Computed values

| Compound | Symmetry | System | Method | Remark | Result | experiment |
|---|---|---|---|---|---|---|
| tetragonal InPt2Ti2Sb | #122 | - | PBEsol | - | formation energy from the elements -0.8 eV/atom | - |
| monoclinic ordered WSi0.5Ge1.5 | #5 | - | MACE-MPA-0 (machine-learned potential) | - | formation energy from the elements 0.0 eV/atom | - |
| monoclinic InGa2NAs2 | #8 | - | r2SCAN+rVV10 | - | computed energy band gap 0.0 eV | - |
| ZrNi2Al | P63/mmc | - | MACE-MPA-0 (machine-learned potential) | - | shear modulus (VRH average) 70.18 GPa; VRH-averaged elastic modulus E 182.2 GPa; C11 246.6 GPa; C12 107.2 GPa; C13 96.10 GPa; C33 262.6 GPa | - |
| Mn3Sn | Pm-3m | - | AM05 | not the ground state | density of states within about 0.2 eV of the Fermi energy 1.056 states/eV per atom; ⟨vF⟩ 1.924 10⁵ m/s; spin polarization ratio near the Fermi energy -49.96 %; maximum site-projected spin moment 3.155 Bohr magnetons | Mn3Sn (hexagonal, AB-stacked breathing kagome, P63/mmc): ordered moment 3 μB (for Mn, neutron diffraction) |
| Ca6InGaO2 | Fm-3m | at 4 GPa | vdW-DF-C09 | without LO-TO splitting | highest Γ-point phonon frequency 376 1/cm | - |
| hexagonal Al3Cd2Sr | #191 | - | r2SCAN | - | density 4.849 g/cc; average nearest-neighbor distance 2.929 Å; unit-cell edge length a 5.825 Å; c 4.584 Å; average Cd-site bond length (6 nearest neighbors) 2.843 Å | - |
| monoclinic SnZnCu2Se3S | #8 | - | HSE06 | - | atomic volume 23 A^3/atom | - |
| tetragonal SrLi2SiO4 | #121 | - | PBEsol | - | formation energy from the elements -2.8 eV/atom | - |
| hexagonal Al2Cu3La | #191 | - | r2SCAN | - | polarization-averaged intraband plasma energy 4.746 eV; Drude plasma frequency for light polarized in the basal plane 4.203 eV; bare c-axis plasma frequency ωp,c 5.680 eV; ⟨ρλ⟩ (orientational average) 13.23 10⁻¹⁶ Ω m²; ρλ figure of merit for basal-plane transport 16.24 10⁻¹⁶ Ω m²; (ρλ)_c 9.653 10⁻¹⁶ Ω m² | - |
| cubic HgBe3Te4 | #215 | +3% biaxial strain in the (110) plane | LDA | doubtful | orientationally averaged electronic relative permittivity εr,∞ 9.285; long-wavelength index of refraction (isotropic average) 3.047 | - |
| tetragonal ZnHf | #123 | - | r2SCAN+SOC | - | computed energy band gap 0.0 eV | - |
| Y2InSc3O6 | C2/m | - | PBEsol | - | density of states within about 0.4 eV of the Fermi energy 0.348 states/eV per atom; shear modulus (VRH average) 48.68 GPa; VRH-averaged elastic modulus E 128.9 GPa; maximum zone-centre phonon frequency ω_max of the modelled cell 623.0 1/cm; mixing energy relative to YScO2 and InScO2 in the R-3m structure 26.14 meV per atom; Poisson's ratio (Hill) 0.324 | - |
| zinc-blende CdSe | #216 | +1.5% biaxial strain in the (111) plane | r2SCAN | - | elastic strain energy 3.078 meV per atom; average in-plane stress (tensile positive) 1.264 GPa | - |
| CdZrNi2 | P4/mmm | - | HSE06 | - | formation energy from the elements -0.2 eV/atom | - |
| tetragonal SnNi2Pd | #123 | - | PET-OMat-S (machine-learned potential) | - | bulk elastic modulus 158 GPa | - |
| rhombohedral Ge3Si11 | #160 | +2.4% uniaxial strain along [1-100], other dimensions held | PBEsol | - | elastic strain energy 6.304 meV per atom; uniaxial normal stress (compression negative) 4.029 GPa | - |
| BeMg3Te4 | Cm | - | r2SCAN | without LO-TO splitting | highest Γ-point phonon frequency 426 1/cm | - |
| IrGe | P213 | - | rSCAN | - | density of states within about 0.2 eV of the Fermi energy 0.170 states/eV per atom | - |
| orthorhombic Cu4CdCaO6 | #25 | - | PBEsol | - | formation energy from the elements -1.1 eV/atom | - |
| orthorhombic Pt2Mn | #71 | - | SCAN | not the ground state; doubtful: it includes the strain energy of another functional's geometry | formation energy from the elements -0.5 eV/atom | - |
| rhombohedral GaIn2Lu2N5 | #166 | - | PBEsol | - | computed energy band gap 1.1 eV | - |
| orthorhombic Mn3CoB2 | #42 | - | optB86b-vdW | - | net magnetic moment μ 0.5 μB/atom | - |
| monoclinic Sb2Ti4O11 | #12 | - | CAM-B3LYP | - | computed direct gap Eg,dir 6.649 eV | - |